| compound | symmetry | system | method | V/N [Å3/atom] | experimental value |
|---|---|---|---|---|---|
| CuCo4Ni3 | P-4m2, No. 115 | - | MACE-MPA-0 (machine-learned potential) | 11.1 | - |
| Ga3P2As | P-3m1, No. 164 | - | r2SCAN meta-GGA | 17.5 | - |
| Ni6BSi2 | P-62m, No. 189 | under biaxial strain of +1% in the (0001) plane | DFT (PBE) | 10.4 | unstrained Ni6BSi2 (P-62m): volume 10.38 Å³/atom (diffraction) |
| CdSnGe2O7 | C2, No. 5 | under biaxial strain of -2.4% in the (001) plane | MACE-MPA-0+D3(BJ) (machine-learned potential) | 12.8 | - |
| TiSi | Cmmm, No. 65 | - | DFT (PBEsol) | 14.1 | - |
| TaNb | Cmmm, No. 65 | - | DFT (PBE) | 18.2 | - |
| Ta4Cr2N3 | C2/m, No. 12 | - | MACE-MPA-0 (machine-learned potential) | 12.2 | - |
| Ga3AlO6 | R3 | +1.5% uniaxial strain along [0001] | GFN1-xTB (tight binding) | 10.4 | - |
| Si2GeO6 | C222 | -1.6% biaxial strain in the (001) plane | rigid-ion Morse (force field) | 14.7 | - |
| Cs2SeBr6 | Fm-3m, No. 225 | - | SevenNet-0 (machine-learned potential) | 37.8 | - |
| Ru2FeTa | Fm-3m, No. 225 | - | r2SCAN meta-GGA | 14.5 | - |
| Pt3S4Se2 | P-3m1, No. 164 | under biaxial strain of +3% in the (0001) plane | rVV10 | 20.2 | - |